DFT results

1. Li2CoCl4 in Cmmm, Sb substituting for Co, 1 in 4: r²SCAN net spin magnetic moment per cell 8 Bohr magnetons, maximum atom-resolved spin moment 2.409 Bohr magnetons
2. AuIn, (110)-oriented film, approximately 8 Å thick, with Cu on the outermost Au sites: GGA-PBE workfunction 4.21 eV
3. hieratite (K₂SiF₆), (110) surface plane, 8.6 Å thick layer: HSE06@PBE calculated Eg^dir 8.884 eV; vs lab value: bulk K2SiF6 (Fm-3m): optical gap = 9.6 eV (powder, 7.3 K, exciton peak in synchrotron VUV luminescence excitation spectrum)
4. Cu3BrI2 in Imm2, (100) surface, 6.3 Å film: PW91 (remark: doubtful: it includes the strain energy of another functional's geometry) surface energy per unit area -0.04 J m⁻²
5. AgInS2 in Fdd2, neutral S vacancy, under -1% of biaxial strain in the (110) plane, 32-atom cell, from the pure elements: GGA-PBEsol formation energy 1.91 eV
6. NaCuHf2Se5 in Cmcm: revPBE (remark: doubtful: it includes the strain energy of another functional's geometry) E_form -1.12 eV atom⁻¹
7. cubic Laves phase CaPt₂, Au_Pt center, 25% Au doping: GGA-PBE N(E) within ~0.4 eV of EF 0.521 states/eV per atom
8. hcp Ag in P63/mmc, (0001) surface, 7.3 Å film: PBE+SOC (remark: doubtful: it includes the strain energy of another functional's geometry) surface energy per unit area 0.90 J m⁻²; vs lab value: Ag (Fm-3m): mean surface energy = 1.14 J/m² (crystal-vapor)